1. trigonal Al<sub>5</sub>BSb<sub>6</sub> [P3m1]: GGA-PBEsol formation energy from the elements 0.08 eV per atom
2. rhombohedral Sn<sub>2</sub>Au<sub>3</sub>Co<sub>3</sub> [R3m]: LDA unit-cell edge length a 4.094 Å, c-axis lattice parameter 26.86 Å, density 12.84 g/cm^3, average distance from each atom to its closest neighbor 2.547 Å
3. Ag2Ge2O3 [R-3m], at 4.5 GPa: HSE06@PBE computed direct band gap 2.343 eV
4. trigonal ReMoS<sub>2</sub>Se<sub>2</sub> [P3m1]: HSE06 (remark: doubtful) computed VBM–CBM gap 0.00 eV
5. orthorhombic Al<sub>8</sub>Cu<sub>3</sub>Ni<sub>2</sub>Co<sub>3</sub> [Pmm2], at p = 10 GPa: GGA-PBEsol longest Ni–X distance (X = first-shell neighbor) 2.893 Å, volumetric strain -5.366 %
6. orthorhombic Hg<sub>4</sub>PbS<sub>5</sub> [Imm2], biaxially strained by -1% in the (100) plane: LAK computed direct band gap 1.192 eV
7. tetragonal BaTiO3 [P4mm], +0.5% biaxial strain in the (100) plane: MACE-MPA-0 (machine-learned potential) cell volume per atom 13.5 Å3/atom; vs experiment: unstrained BaTiO3 (P4mm): volume 12.85 Å³/atom (diffraction)
8. wurtzite AlN [P6<sub>3</sub>mc], uniaxial strain ε = +2% along [0001]: BLYP directional harmonic mean hole mass ⟨1/m<sub>h</sub>*⟩⁻¹ 0.762 m0, strain energy per atom 4.542 meV atom⁻¹, σ<sub>uniaxial</sub> (tensile > 0) 6.819 GPa
9. Zr2TiGeO8 [Cm], -2.4% biaxial strain in the (010) plane: SevenNet-0 (machine-learned potential) cell volume per atom 13.3 Å3/atom
10. 8H-SiC: GGA-PBEsol computed VBM–CBM gap 1.66 eV; vs experiment: band gap 2.86 eV (8H, indirect, exciton gap)
11. hcp Cu: GGA-PBE electronic density of states near the Fermi level (within about 0.2 eV) 0.332 states/eV per atom
12. rhombohedral SnBi<sub>2</sub>CoO<sub>6</sub> [R3]: GGA-PBE (remark: doubtful: it includes the strain energy of another functional's geometry) formation energy from the elements -1.20 eV per atom